First-principles data

compound & space group & system & experimental value & method & remark & result \\
\hline
ordered CuAlSe$_{0.5}$S$_{1.5}$ & No. 5 & temperature: 900, bands: hse06, doping: 19 & - & Boltzmann transport at a constant relaxation time (r2SCAN's bands fitted to HSE06's, with spin-orbit coupling) & - & thermoelectric power from the band structure alone for 10¹⁹ electrons/cm³ at 900 K -352 μV/K; conductivity effective mass m*$_c$ for 10¹⁹ cm⁻³ n-type doping at 900 K 0.37 m_0; N$_v$*K* for 10¹⁹ electrons/cm³ at T = 900 K 1.6; maximum n-type power factor at 900 K (τ = 10 fs) 38.8 μW/(cm K²); maximum n-type power factor along the best axis at 900 K (τ = 10 fs) 42.7 μW/(cm K²); peak σS² along the most favorable axis relative to σS² along the least favorable axis at equal n-type doping (900 K) 1.2 \\
Tb$_2$Al & No. 62 & (103) slab & - & DFT (r2SCAN) & - & surface energy γ 1.2 J m⁻² \\
Hf$_4$ZnN$_2$ & No. 63 & - & - & r2SCAN+rVV10 & - & ΔE$_f$ -1.3 eV/atom \\
Ho2CoC & P21/m & - & - & DFT (r2SCAN) & 4f moments left out & maximum magnetic moment on an individual atom 1.50 Bohr magnetons; saturation magnetic polarisation J$_s$ 0.00 T; abs((N_↑ − N_↓)/(N_↑ + N_↓)) at E$_F$ 0.00 %; min(E$_{non}$-FM) − E$_{FM}$ -7 meV per magnetic atom \\
Ca2PF & Pmmn & temperature: 300, grain: 20 & - & Boltzmann equation in PET-MAD, on a structure that the potential relaxed and DFT didn't & - & average lattice thermal conductivity at 300 K for a grain size of 20 nm (BTE, machine-learning potential) 3.11 W/m-K \\
LuBi$_2$O$_4$Br & No. 123 & - & volume 16.82 Å³/atom (diffraction) & r2SCAN+rVV10 & - & cell volume per atom 17 Å³ per atom \\
ZrNbCu & No. 129 & - & - & G0W0 from r2SCAN & - & τ$_e$ at 2 eV (G₀W₀) 7.3 fs; single-shot GW inelastic MFP of excited electrons at 2 eV 2.3 nm; single-shot GW inelastic MFP of excited electrons at 5 eV 0.51 nm; hot-hole lifetime at 2 eV (G0W0) 4.4 fs; G0W0 hole inelastic mean free path at 2 eV 1.1 nm \\
C14 Nb$_2$Co$_3$Si & - & - & - & DFT (r2SCAN) & the magnetic order is undecided & net spin moment 0.0 μB per atom \\
La$_3$CoZn & No. 12 & - & - & DFT (r2SCAN) & - & ρ 6.73 g/cm^3; energy above the convex hull of competing phases 57 meV atom⁻¹; energy of cohesion 3.71 eV/atom; DOS at the Fermi level 0.68 per eV per atom \\
ZnAl$_2$GeN$_4$ & No. 121 & - & - & r2SCANh & - & net spin moment 0.0 μB per atom \\
TlP & No. 12 & - & - & hybrid DFT (HSE06) & - & calculated E$_{gap}$ 0.0 eV \\
AgAsS & No. 62 & (010) slab & - & r2SCAN+rVV10 & - & surface energy γ 0.5 J m⁻² \\
Ba$_6$Pt$_2$Zn & No. 162 & - & - & DFT (r2SCAN) & - & ρ 5.04 g/cm^3; energy above the convex hull of competing phases 36 meV atom⁻¹; energy of cohesion 3.29 eV/atom; DOS at the Fermi level 0.46 per eV per atom \\
AlSb$_2$Te & No. 123 & - & - & r2SCAN+rVV10 & - & net spin moment 0.0 μB per atom \\
Ba$_2$ZnTeO$_6$ & No. 12 & - & - & DFT (r2SCAN) & - & net spin moment 0.0 μB per atom \\
BeHgSi$_2$As$_4$ & No. 82 & - & - & DFT (r2SCAN) & - & highest principal lattice thermal conductivity (LTC) at 300 K from an r2SCAN phonon BTE calculation 9.78 W/m-K \\
Ti$_4$BN$_3$ & No. 63 & spin-orbit: if heavy & - & DFT (r2SCAN) & - & r2SCAN logarithmically averaged phonon energy ħω_log, with the spin-orbit coupling correction if any 32.0 meV; clean-limit London penetration depth (r2SCAN, with any spin-orbit correction) 54 nm; ξ$_{clean}$ (r²SCAN, incl. spin-orbit coupling correction, if any) 42 nm; spread of the SC gap Δ(k) over the FS (r2SCAN, incl. any SOC correction) 68 %; electron–phonon coupling constant times mean square phonon energy (r2SCAN, including any spin–orbit correction) 1132 meV²; defect-free depairing current density j$_{dp}$ 80.71 MA/cm² \\
MgIn$_2$GeN$_4$ & No. 31 & temperature: 300 & - & r2SCAN+rVV10 & - & highest principal lattice thermal conductivity (LTC) at 300 K from an r2SCAN phonon BTE calculation 50.60 W/m-K; mean κ$_{lat}$ at 300 K with no phonon–isotope scattering (r2SCAN phonon BTE) 47.18 W/m-K; four-phonon contribution to the total scattering rate of heat-carrying phonons at 300 K (dispersion-corrected r2SCAN) 3.49 %; phonon mean free path at 50% cumulative lattice thermal conductivity at 300 K (BTE, r2SCAN) 341.7 nm; lattice thermal conductivity κ$_a$ at 300 K from r2SCAN BTE calculations 50.60 W/m-K; lattice contribution to the thermal conductivity along b at 300 K (Boltzmann transport, r2SCAN meta-GGA) 43.07 W/m-K \\
Ti3AlC2 & P63/mmc & (10-10) surface & - & DFT (r2SCAN) & - & surface energy γ 2.1 J m⁻² \\
ordered GeSe$_{0.875}$S$_{0.125}$ & No. 2 & - & - & DFT (r2SCAN) & - & high-frequency dielectric constant 12.39 \\
Li3Zn2F7 & Cmc21 & - & - & hybrid DFT (HSE06) & - & calculated E$_g$ (direct) 6.99 eV \\
Cu$_2$ZnSiTeSe$_3$ & No. 8 & - & - & strained cells' levels (r2SCAN, without spin-orbit coupling) & - & electron deformation potential 5.8 eV \\
AgCuCdSiTe$_4$ & No. 82 & - & - & DFT (r2SCAN) & - & lattice thermal conductivity κ$_a$ at 300 K from r2SCAN BTE calculations 2.20 W/m-K; lattice contribution to the thermal conductivity along b at 300 K (Boltzmann transport, r2SCAN meta-GGA) 2.20 W/m-K; lattice contribution to the c-axis thermal conductivity at 300 K from Boltzmann transport theory at the r2SCAN level 1.89 W/m-K; phonon mean free path at 50% cumulative lattice thermal conductivity at 300 K (BTE, r2SCAN) 91.8 nm; mean κ$_{lat}$ at 300 K with no phonon–isotope scattering (r2SCAN phonon BTE) 2.12 W/m-K; proportion of heat-carrying phonon scattering due to four-phonon interactions in an r2SCAN BTE calculation at 300 K 18.5 % \\
Sr2CaSb2 & Ibam & - & - & r2SCAN+rVV10 & - & net spin moment 0.0 μB per atom \\